{"formula": "palladium diselenide (010) surface", "sg": "Pa-3", "case": "6.3 Å thin film", "xc": "revPBE", "remark": "doubtful: it includes the strain energy of another functional's geometry", "surface formation energy [J/m²]": -0.1}
{"formula": "PdF4", "sg": "I41md", "case": "(110) surface, 9.3 Å film", "xc": "HSE06 hybrid DFT", "theoretical VBM–CBM gap [eV]": 1.5}
{"formula": "Ca4Li7Al", "sg": "P2/m", "xc": "SevenNet-0 (machine-learned potential)", "Hill shear modulus [GPa]": 9.03, "Young's modulus (Voigt–Reuss–Hill average) [GPa]": 23.65, "highest Gamma-point phonon wavenumber of the calculated cell [cm-1]": 284.7, "formation energy referenced to the Fd-3m phases of CaAl2 and CaLi2 [meV per atom]": -11.07, "Poisson's ratio (Hill)": 0.309, "speed of sound (longitudinal, polycrystalline) [km/s]": 5.151}
{"formula": "alpha-gallium oxide", "sg": "R-3c", "xc": "DFT (PBEsol)", "V/N [Å3/atom]": 10, "experiment": "Ga2O3 (C2/m): volume 10.44 Å³/atom (273 K, diffraction)"}